First-principles data

NaFe2Sb2 in I4/mmm, no. 139, uniaxial [100] strain of -0.8% by PET-OMat-S (machine-learned potential) => elastic strain energy 0.040 meV atom⁻¹, uniaxial tensile stress (negative in compression) -0.051 GPa
ZrPdSi in P-62m, no. 189 by PET-OMat-S (machine-learned potential) => K_0 150 GPa
CsTlF2 in Amm2, no. 38 by DFT (PBEsol) => volume per atom 24.8 Å³/atom
BaAgPSe4 in I-4, no. 82, lattice fixed to that of BaAgPS4 by mBJ => electron effective mass m* 4.43 m_e
ScRhPtSn in I-4m2, no. 119 by DFT (LDA) (remark: doubtful: the average over energy may be far from the value at the Fermi level itself, and can even change the other way) => density of electronic states g(E) within roughly 0.2 eV on either side of the Fermi level 0.474 states/eV per atom
YNiAg in Pmma, no. 51 by DFT (LDA) => calculated bandgap 0.00 eV
Zr2Ir2Cu in C2/c, no. 15 by DFT (PBEsol) => density of electronic states g(E) within roughly 0.2 eV on either side of the Fermi level 0.790 states/eV per atom
MgBi2O6 in P-31m, no. 162 by DFT (r2SCAN) (remark: doubtful: two programs disagree under PBEsol) => calculated bandgap 0.77 eV; vs lab value: MgBi2O6 (P42/mnm): optical gap = 1.8 eV (at an unstated temperature, on a degenerate n-type polycrystal)
PdS in P6_3/mmc, no. 194 by DFT (PBEsol) => formation energy per atom -0.26 eV per atom; vs lab value: PdS (P42/m): formation enthalpy = -18 kcal/mol (298 K)
MnHgSSe in P3m1, no. 156 by DFT (PBEsol) (remark: not the ground state) => volume per atom 24.9 Å³/atom
Pd4Ag5 in C2/m, no. 12, ε_biax = +1.5% in the (001) plane, all other strains zero by DFT (r2SCAN) => density of electronic states g(E) within roughly 0.2 eV on either side of the Fermi level 0.315 states/eV per atom, elastic strain energy 6.410 meV atom⁻¹, ⟨σ_∥⟩ (tension positive) 4.106 GPa
Zr4Mn2Ir4NiPtAl4 in I-42m, no. 121 by DFT (r2SCAN) => formation energy per atom -0.77 eV per atom
sigma-phase Ta2Al, ε_biax = +3.6% in the (110) plane, all other strains zero by DFT (r2SCAN) => density of electronic states g(E) within roughly 0.4 eV on either side of the Fermi level 0.615 states/eV per atom, elastic strain energy 54.91 meV atom⁻¹, ⟨σ_∥⟩ (tension positive) 13.24 GPa
TaV2Rh3Ni6 in C2/m, no. 12, biaxial ε_∥ = +4.5%, (100) plane by DFT (LDA) => density of electronic states g(E) within roughly 0.4 eV on either side of the Fermi level 1.022 states/eV per atom
BaSrHf2O6 in Fm-3m, no. 225 by SevenNet-l3i5 (machine-learned potential) => K_0 161 GPa
KSbF6 in Fm-3m, no. 225, uniaxial [001] strain of +0.5% by PET-MAD-S 1.6+D3(BJ) (machine-learned potential) => elastic strain energy 0.098 meV atom⁻¹, uniaxial tensile stress (negative in compression) 0.268 GPa
Sn3Ge7Pb2 in Cm by PET-OMAD-S (machine-learned potential) => formation energy per atom 0.14 eV per atom
MgSnP2O8 in C2/m, no. 12, biaxial ε_∥ = +0.5%, (010) plane by DFT (PBEsol) (remark: doubtful) => directional harmonic mean hole mass ⟨1/m_h*⟩⁻¹ 1.983 m_e
C10H4F3NO2S in P2_1/c, no. 14, 8 GPa by r2SCAN+D3(BJ) (remark: without LO-TO splitting) => highest optical phonon frequency at Γ 3376 cm⁻¹
La6PAs5 in C2/m, no. 12, [001]–[010] shear strain: +1.5% by hybrid DFT (HSE06) => calculated bandgap 0.00 eV
MgMnCoPt in P4_2/mmc, no. 131 by HSE12 => calculated bandgap 0.00 eV
ScNbO4 in Cmmm, no. 65, uniaxial [100] strain of -1.6% by DFT (r2SCAN) => volume per atom 12.0 Å³/atom
RuRh2Al3 in P-3m1, no. 164 by RPA@r2SCAN => formation energy per atom -1.00 eV per atom
La2Al in Pnma, no. 62 by DFT (PBEsol) => density of electronic states g(E) within roughly 0.4 eV on either side of the Fermi level 1.054 states/eV per atom
ScRh4In3 in R-3m, no. 166 by r2SCAN+SOC (remark: doubtful: the average over energy may be far from the value at the Fermi level itself, and can even change the other way) => density of electronic states g(E) within roughly 0.2 eV on either side of the Fermi level 0.480 states/eV per atom
Pt2PbGa2 in P6_3/mmc, no. 194 by BEEF-vdW => formation energy per atom -0.42 eV per atom
CuAg2N in C2/m by MACE-MPA-0 (machine-learned potential) => volume per atom 14.2 Å³/atom
LiGe2 in R-3m, no. 166, uniaxial [0001] strain of +3% by DFT (r2SCAN) => volume per atom 20.3 Å³/atom
Mg2HgZnSeTe3 in Amm2, no. 38 by mBEEF (remark: doubtful: it includes the strain energy of another functional's geometry) => energy relative to the ordered Pmm2 structure -25.84 meV atom⁻¹
Mo2SSeTe2 in R3m by GAM (remark: doubtful: it includes the strain energy of another functional's geometry) => formation energy per atom -0.13 eV per atom
K2SnCl4I2 in I4/mmm, no. 139, lattice fixed to that of Rb2SnCl4I2 by DFT (r2SCAN) => calculated minimum direct band gap 1.740 eV
AgBiS2 in R3m, no. 160 by hybrid DFT (HSE06) => calculated minimum direct band gap 2.625 eV